First-principles data

1. Cl4 Cu1 Rb2 (Cmce, No. 64): HSEsol theoretical E$_g$^dir 3.16 eV
2. Tl2Hg3S4 (C2/c): HSE06 atomic volume 29 Å^3/atom [measured: volume 25.07 Å³/atom (293 K, diffraction)]